Lattice constant a: theory against experiment

Li3Tl (Fm-3m)
- calculated, r2SCAN: 6.641 Å
- calculated, PBEsol: 6.577 Å
- lab: 6.671 Å (Fe3Al type (D0_3))

CdGa2S4 (I-4)
- calculated, LDA: 5.439 Å
- lab: 5.577 Å (defect chalcopyrite, 298 K)
- lab: 5.53 Å

YMnNi4 (F-43m)
- calculated, r2SCAN: 6.888 Å
- lab: 6.972 Å (polycrystal, Debye-Scherrer X-ray diffraction)

Sr2CoSi2O7 (P-421m)
- calculated, PBE+U: 8.104 Å
- lab: 8.03 Å (295 K)